DFT results

NiCrSe₂ (space group P-3m1); PBEsol; volume per atom 15.5 Å3/atom
Sn₅OSe₄ (space group I4/mmm); SevenNet-l3i5 (machine-learned potential); volume per atom 26.0 Å3/atom
NaMgAs (space group P4/nmm); PBEsol; volume per atom 22.7 Å3/atom [observed: volume = 23.26 Å³/atom (diffraction)]
V₄HfC₃ (space group P6₃/mmc); PBEsol; volume per atom 10.9 Å3/atom